Calculated properties

AlCo₂GaO₅ in P6₃/mmc / r2SCAN / total magnetic moment per atom: 0.0 μB/atom
NbO₅V in Cm, (001) in-plane biaxial strain of -1.2% / RPBE / calculated energy gap: 1.9 eV
Al₂Ba₃Hf₃O₂ in P4̄m2 / PBE / volumetric mass density: 7.192 g/cm3 / mean NN distance: 2.554 Å / lattice constant a: 4.986 Å / length of lattice vector c: 9.599 Å / average first-shell bond length around the O site: 2.057 Å
AlBa₂O₆Ta in P4/mmm, lattice fixed to that of Sr₂AlTaO₆ / PBEsol / mean NN distance: 2.091 Å / ⟨d⟩ from the Ba site to its 12 NNs: 2.771 Å
Ga₃InSSe₃ in P3m1 / PBE+D3(BJ) / harmonic mean of the directional hole effective masses: 0.233 mₑ / arithmetic mean of the Voigt and Reuss shear moduli: 18.02 GPa / Young's modulus (Voigt–Reuss–Hill average): 45.14 GPa / C11: 86.80 GPa / C12: 23.85 GPa
Ti2AgCu in P4mm / PET-OMat-S (machine-learned potential) / lowest optical-branch frequency at the BZ center (negative for an imaginary mode): 143.2 cm-1
LiI in P63mc, -0.75% biaxial strain in the (0001) plane / GW (G0W0@PBE) / calculated energy gap: 6.4 eV; vs observed: LiI (P63mc): optical gap 6.12 eV (film, exciton spectrum)
C54-Si₂Ti, at a pressure of 16 GPa / RPBE / DOS within ~0.2 eV of EF: 0.339 states/eV per atom
Pt₃Se₅Te₃Zr in P3m1, (0001) in-plane biaxial strain of -1% / PBE+D3(BJ) / cell volume per atom: 23 Å³/atom
BaAu2 in P6/mmm / SCAN / mean Fermi velocity ⟨vF⟩: 7.590 10⁵ m/s
Sr2TiSnO6 in P4/mmm / HSE06 / calculated min. direct gap: 3.676 eV
AlGaNP in Pmm2, (010) in-plane biaxial strain of -1% / PBE / calculated energy gap: 0.0 eV
Co₃Ir₂ in Immm / PBE / cell volume per atom: 12 Å³/atom
InAlN2 in P3m1, -3% biaxial strain in the (0001) plane / PET-OMAD-S (machine-learned potential) / cell volume per atom: 12 Å³/atom
cubic O₂Zr in Fm3̄m / HSE06@PBE / calculated min. direct gap: 5.599 eV; vs observed: O2Zr (monoclinic, P21/c): smallest direct gap 5.3 eV (electron energy loss spectroscopy)
C₂GeSn in Cm, (001) in-plane biaxial strain of +1% / r2SCAN / cell volume per atom: 14 Å³/atom
Mo3ReS8 in Pmm2 / r2SCAN+D3(BJ) / enthalpy of formation: -0.9 eV/atom
GaBNP in P-6m2 / r2SCAN+D3(BJ) / cell volume per atom: 17 Å³/atom
LaSi6 in Cmcm / PET-OMat-S (machine-learned potential) / bulk modulus B: 82 GPa
CeCs₃F₆ in Fm3̄m / r2SCAN / total magnetic moment per atom: 0.1 μB/atom
CsF₄LiZn in P4/mmm, at a pressure of 6 GPa / mBJ / electron effective mass m*: 0.70 mₑ
Al₃AsPSb in P3m1 / SevenNet-l3i5 (machine-learned potential) / lowest optical-branch frequency at the BZ center (negative for an imaginary mode): 58.35 cm-1
AlGaTi₂ in Cmmm / PET-OMat-S (machine-learned potential) / arithmetic mean of the Voigt and Reuss shear moduli: 62.32 GPa / Young's modulus (Voigt–Reuss–Hill average): 157.1 GPa / Poisson's ratio νH in the Hill approximation: 0.260 / polycrystalline longitudinal sound velocity: 6.201 km s⁻¹ / speed of sound (shear waves, polycrystal): 3.530 km s⁻¹ / Debye temperature ΘD from the average sound velocity: 463.8 K
SiO2 in Ima2, +1.5% biaxial strain in the (100) plane / MACE-MPA-0 (machine-learned potential) / E(ε) − E(0): 0.756 meV/atom / half-trace of the in-plane stress tensor (compression negative): 0.450 GPa